Computed values

We ran HSE06+D3(BJ) on AuCoCl₃ in Cmc2₁ (in the AgCoCl₃ lattice) and found that its maximum site-projected spin moment is 2.641 μ_B.
We ran LDA on Cd4SnSiO8 in P2/m and found that its effective mass of electrons is 0.16 m_e.
We ran r²SCAN on MoCr₅AlGa in Pmm2 ((001) in-plane biaxial strain of +2.4%) and found that its DOS within ~0.2 eV of EF is 0.634 states/eV per atom, its energy difference ΔE with respect to the unstrained lattice is 18.88 meV atom⁻¹ and its average in-plane stress (tensile positive) is 9.810 GPa.
When double perovskite Sr₂NiWO₆ in I4/m is calculated with r²SCAN, the cell volume per atom is 12.3 A^3/atom. Experimentally, Sr2NiWO6 (I4/m) has a volume of 12.22 Å³/atom (diffraction).
We ran optB88-vdW on V11Ni in Immm and found that its calculated bandgap energy is 0.00 eV.
When Cu2NiSn in R3m (at 7.5 GPa) is calculated with r²SCAN, the calculated bandgap energy is 0.00 eV.
When Mo₄S₅Se₂Te in P3m1 is calculated with r²SCAN+rVV10, the calculated bandgap energy is 0.00 eV.
We ran PBEsol+DMFT on TiPt₇ in P-6m2 and found that its calculated bandgap energy is 0.00 eV.